Q: What does DFT-r2SCAN give for full-Heusler Li2CaSn?
A: The G-modulus is 31 GPa and the elastic modulus is 72 GPa.

Task: estimate the DFT-r2SCAN result for Sc2BiSb (R-3m, rhombohedral).
Answer: G-modulus 38 GPa and elastic modulus 96 GPa

Task: estimate the r²SCAN+rVV10 result for Na2MgB4C4 (P2/c).
Answer: G-modulus 114 GPa and elastic modulus 276 GPa

Q: What does DFT-r2SCAN give for ilmenite-type nickel(II) titanate?
A: The G-modulus is 92 GPa and the elastic modulus is 239 GPa.

Task: estimate the DFT-r2SCAN result for tantalum disilicide (Cmcm, orthorhombic).
Answer: G-modulus 68 GPa and elastic modulus 180 GPa
Experiment gives TaSi2 (P6422) a shear modulus of 151 GPa (295 K, resonant ultrasound spectroscopy) and a Young's modulus of 359 GPa (295 K, resonant ultrasound spectroscopy).

Q: What does r²SCAN+rVV10 give for CdSb2O6 (Pnma, orthorhombic)?
A: The G-modulus is 78 GPa and the elastic modulus is 201 GPa.

Task: estimate the r²SCAN+rVV10 result for NaIrS2 (R-3m, rhombohedral).
Answer: G-modulus 45 GPa and elastic modulus 113 GPa

Task: estimate the r²SCAN+rVV10 result for Li3GdN2 (Ia-3, cubic).
Answer: G-modulus 42 GPa and elastic modulus 109 GPa